Simulation summary

Formula & Space group & Case & Theory & Remark & Result & observed \\
\hline
alpha-IrLi$_{2}$O$_{3}$ & C2/m & - & BLYP & - & orientation-averaged shear modulus G 45.7 GPa; orientation-averaged Young's modulus 120 GPa; ν$_{iso}$ 0.314; elastic stiffness constant C$_{11}$ 207 GPa; elastic stiffness constant C$_{12}$ 79.7 GPa; elastic stiffness constant C$_{13}$ 66.0 GPa & - \\
B1 ClRb & - & - & DFT-PBEsol & - & cell volume per atom 35.0 Å^3/atom & volume 35.63 Å³/atom (diffraction) \\
BaF$_{4}$Fe & Cmc2$_{1}$ & - & RPBE & - & static dielectric constant ε$_{0}$ 16.3 & - \\
AlClO & Pmmn & - & HSEsol & - & cell volume per atom 15.6 Å^3/atom & volume 16.71 Å³/atom (diffraction) \\
Ag$_{7}$P$_{3}$PbS$_{12}$ & P2$_{1}$/c & - & BEEF-vdW & it relaxed far from the starting structure & formation energy per atom -0.24 eV per atom & - \\
Cu$_{3}$K$_{3}$S$_{7}$Th$_{2}$ & Cmcm & - & rVV10 & - & cell volume per atom 23.8 Å^3/atom & Cu3K3S7Th2 (Pbcn): volume 23.32 Å³/atom (273 K, diffraction) \\
Mg$_{4}$Nb$_{2}$O$_{9}$ & P-3c1 & - & revPBE+D3 & - & cell volume per atom 10.8 Å^3/atom & volume 10.79 Å³/atom (diffraction) \\
LaPdBi & F-43m & - & PBE+D3 & - & elastic stiffness constant C$_{33}$ 138 GPa; elastic stiffness constant C$_{44}$ 30.4 GPa; elastic stiffness constant C$_{66}$ 30.4 GPa & - \\
AgCs$_{2}$S$_{4}$V & Fddd & - & DFT-PBEsol & - & cell volume per atom 29.9 Å^3/atom & volume 30.87 Å³/atom (diffraction) \\
NaO$_{6}$ScSe$_{2}$ & Pnma & geometry: r2SCAN & an optimally tuned hybrid with spin-orbit coupling & - & computed smallest direct band-gap energy E$_{g}$,dir 6.57 eV & optical gap 5.5 eV (298 K, UV-vis diffuse reflectance) \\
B$_{2}$Fe$_{2}$O$_{5}$ & P-1 & - & DFT-PBEsol & - & Fe spin moment 3.33 μB & - \\
AlB2-type B$_{2}$Mg & - & - & PBEsol, Reuss's bound, as under hydrostatic pressure & - & K$_{0}$ 147 GPa & bulk modulus 142.5 GPa (ceramic, resonant ultrasound spectroscopy) \\